{"compound": "triclinic AgGaGeSeS3", "space_group": "P1, no. 1", "method": "r²SCAN", "remark": "without LO-TO splitting", "ω_max(Γ) [cm^-1]": 382}
{"compound": "cubic boron monoarsenide", "method": "evGW0@r2SCAN", "computed Eg (direct) [eV]": 4.325, "expt.": "smallest direct gap = 4.12 eV (zinc blende, 300 K, spectroscopic ellipsometry)"}
{"compound": "Ta2VCo2Ni", "space_group": "C2/m", "method": "optB88-vdW", "N(E) within ~0.2 eV of EF [states/eV per atom]": 1.111}
{"compound": "CsLuO2", "space_group": "R-3m", "method": "TPSSh", "computed energy band gap [eV]": 3.27}